formula	space group	case	experiment	functional	result
Ag1 Ba2 Cu2 Na1 O4	No. 2	substitutional zinc on the copper site (ZnCu) (6-fold site), substitution level 1/6	-	DFT-PBE	a-axis lattice constant 5.550 angstrom; b 6.403 angstrom; unit-cell parameter c 6.962 angstrom; mean dopant–neighbour distance over the 2 closest atoms 1.820 angstrom; atomic volume change ΔΩ/Ω0 2.450 %
As3 Ga2 In1	No. 119	substitutional tin on the indium site (SnIn), substitution level 1/5	-	DFT-PBEsol	a-axis lattice constant 4.112 angstrom; unit-cell parameter c 17.56 angstrom; mean dopant–neighbour distance over the 4 closest atoms 2.633 angstrom; atomic volume change ΔΩ/Ω0 1.039 %
Ba1 O6 Sr1 Ti2	No. 6	substitutional arsenic on the oxygen site (AsO) (site 4 of 4), substitution level 1/18	-	DFT-PBEsol	a-axis lattice constant 3.896 angstrom; b 8.565 angstrom; unit-cell parameter c 4.011 angstrom; mean dopant–neighbour distance over the 2 closest atoms 2.462 angstrom; atomic volume change ΔΩ/Ω0 9.112 %
rock-salt SnTe	Fm-3m	-	a = 6.321 Å (rock salt, powder X-ray diffraction)	DFT-PBEsol	a-axis lattice constant 6.292 angstrom
scheelite-type BaWO₄	-	-	a = 5.615, c = 12.733 Å (powder, diffraction)	DFT-PBE	a-axis lattice constant 5.700 angstrom; unit-cell parameter c 12.90 angstrom
Ga1 N1	-	substitutional carbon on the nitrogen site (CN), substitution level 1/18	-	DFT-PBE	a-axis lattice constant 3.221 angstrom; unit-cell parameter c 5.270 angstrom; mean dopant–neighbour distance over the 4 closest atoms 1.976 angstrom; atomic volume change ΔΩ/Ω0 0.521 %
Hf2 O8 Sn1 Zr1	No. 42	-	-	DFT-r2SCAN	a-axis lattice constant 7.160 angstrom; b 7.160 angstrom; unit-cell parameter c 10.49 angstrom
Si	-	substitutional phosphorus atom (PSi), substitution level 1/32	-	DFT-PBEsol	a-axis lattice constant 5.425 angstrom; mean dopant–neighbour distance over the 4 closest atoms 2.334 angstrom; atomic volume change ΔΩ/Ω0 -0.863 %